DFT results

Co6Fe3Ge3O16 (space group R3m) by r²SCAN+U -> volume 10 Å³/atom
Fe2GeO5 (space group C2/c) by r²SCAN+U -> volume 10 Å³/atom
HfPt5P (space group P4/mmm) by r2SCAN meta-GGA -> volume 16 Å³/atom
Ti3FeCo2 (space group P4/mmm) by r2SCAN meta-GGA -> volume 13 Å³/atom
Ca2ZnH6 (space group Fm-3m) by r2SCAN meta-GGA -> volume 10 Å³/atom
BaSrHfO4 (space group Pnma) by HSEsol -> volume 16 Å³/atom
Ag2HgSnTe4 (space group I-42m) by r2SCAN meta-GGA -> volume 34 Å³/atom
RbY2SbSe2 (space group P-3m1) by r2SCAN meta-GGA -> volume 31 Å³/atom
Ba2CaUO6 (space group Fm-3m) by r²SCAN+U -> volume 16 Å³/atom
Lu3Y2AgAu4 (space group R-3m) by r2SCAN meta-GGA -> volume 22 Å³/atom
Li3Ca3AsP2 (space group P-62m) by r2SCAN meta-GGA -> volume 20 Å³/atom
ThV2Ge2 (space group I4/mmm) by r2SCAN meta-GGA -> volume 19 Å³/atom
KCoIO6 (space group Imma) by r²SCAN+U -> volume 13 Å³/atom
RbTlSe2 (space group R-3m) by r²SCAN+rVV10 -> volume 30 Å³/atom
CoAl2O4 spinel by r²SCAN+U -> volume 10 Å³/atom
SrGa2 (space group P6/mmm) by r2SCAN meta-GGA -> volume 26 Å³/atom
LiCrF4 (space group P2_1/c) by r²SCAN+U -> volume 11 Å³/atom
V2O5 (space group R3) by r²SCAN+U -> volume 25 Å³/atom; vs experimental value: V2O5 (Pmmn): volume 12.80 Å³/atom (292 K, diffraction)
BaSrAgRuO5 (space group Pmmm) by r2SCAN meta-GGA -> volume 15 Å³/atom
Ba4Sr2Bi2O11 (space group P1) by r2SCAN meta-GGA -> volume 18 Å³/atom
LiMn2F6 (space group P4_2nm) by r²SCAN+U -> volume 12 Å³/atom
NiFeO(AsO4) (space group P-1) by r²SCAN+U -> volume 11 Å³/atom
FeCoAl (space group P-3m1) by r2SCAN meta-GGA -> volume 12 Å³/atom
YBiBr6 (space group R3) by DFT (PBE) -> volume 42 Å³/atom